Calculated properties

formula, symmetry, system, functional, remark, result, experiment
RbKNaSb, P63mc, -, PET-MAD-S 1.6+D3(BJ) (machine-learned potential), -, lowest zone-centre optic mode frequency (negative when imaginary) 38.30 1/cm, -
RuAgCo, Pmm2, on the lattice of RuIrCo, LDA (VWN), -, electronic density of states near the Fermi level (within about 0.2 eV) 1.332 states/eV per atom; spin polarisation near the Fermi level -44.84 %; largest single-site spin moment (m_max) 1.617 μB, -
MgZrPt, "P-62m, No. 189", -, LDA, -, electronic density of states near the Fermi level (within about 0.2 eV) 0.733 states/eV per atom, -
NiZn2Cu5, "Pmmm, No. 47", -, WC, -, calculated bandgap energy 0.00 eV, -
CoCu3, "P4/nmm, No. 129", -, LDA, -, ΔEf 0.05 eV per atom, -
C2N2S3, "Pnma, No. 62", in the unit cell of C2N2Se3, evGW@r²SCAN, -, calculated direct band gap 6.037 eV, -
Fe2Sb3, "R-3c, No. 167", biaxially strained by -0.75% in the (0001) plane, SevenNet-0 (machine-learned potential), doubtful: it relaxed to a cell whose proportions differ from the given one's by over 8%, cell volume per atom 19.8 Å^3/atom, -
CsCl-type CuZr, -, -, PET-OMat-S (machine-learned potential), -, ΔEf -0.12 eV per atom, -
Hg2Cd5S4Se3, "R3m, No. 160", -, Stillinger-Weber (force field), -, cell volume per atom 26.1 Å^3/atom, -
LaPdPtGe2, C2, -, optB88-vdW, doubtful: it includes the strain energy of another functional's geometry, total energy with respect to the I-4m2-ordered phase -2.424 meV atom⁻¹, -
In2GaBAs4, "I-42m, No. 121", -, GGA-PBEsol, -, GH 38.27 GPa; Hill-averaged Young's modulus 97.29 GPa; C11 103.4 GPa; C12 51.30 GPa; C13 53.67 GPa; C33 114.1 GPa, -
trimanganese silicide (Mn3Si), "Pm-3n, No. 223", -, r²SCAN, doubtful, compression modulus 300 GPa, -
β-moly disilicide, "P6222, No. 180", +3% [0001] uniaxial strain, HSE, -, cell volume per atom 13.4 Å^3/atom, unstrained MoSi2 (I4/mmm): volume 13.42 Å³/atom (diffraction)
Ti5CN4, "R-3m, No. 166", -, LDA, -, calculated bandgap energy 0.00 eV, -
Co4AgIr, P4/mmm, -, optB88-vdW, -, net magnetic moment μ 1.05 μ_B/atom, -
hafnium(IV) sulfide (HfS2), "P63/mmc, No. 194", -, rev-vdW-DF2, -, strong-absorption edge at α = 10 × 10⁴ cm⁻¹ 1.373 eV; reflectance R at λ = 589 nm 25.49 %; n at 589 nm 2.451; 589 nm extinction coefficient 1.117; n at 193 nm 2.477; 193 nm extinction coefficient 1.927, HfS2 (P-3m1): refractive index 2.49
BeCd2Te3, "Cmc21, No. 36", -, LDA, -, ΔEf -0.35 eV per atom, -
Ag2Li2TiS4, Cm, -, LDA, doubtful: it includes the strain energy of another functional's geometry, ΔEf -0.98 eV per atom, -
HfNi7, "P-6m2, No. 187", -, r²SCAN, -, shear sound speed (polycrystalline) 2.439 km s⁻¹; θD from elastic constants 361.0 K, -
Sn3P4, "P-43m, No. 215", biaxially strained by +1.6% in the (111) plane, DD-RSH-CAM, -, calculated direct band gap 1.269 eV; median photon energy of the optical transitions 4.043 eV, -
CSe, "P213, No. 198", -, r²SCAN+rVV10, -, calculated direct band gap 2.291 eV, -
Ni4Ru5Cu, P4/mmm, -, r²SCAN, -, cell volume per atom 12.2 Å^3/atom, -
beta1-K2ThF6, -, -, r²SCAN, -, ΔEf -3.89 eV per atom, -
sodium cyanide (NaCN), "Cc, No. 9", at a pressure of 0.5 GPa, optPBE-vdW, -, calculated bandgap energy 4.95 eV, -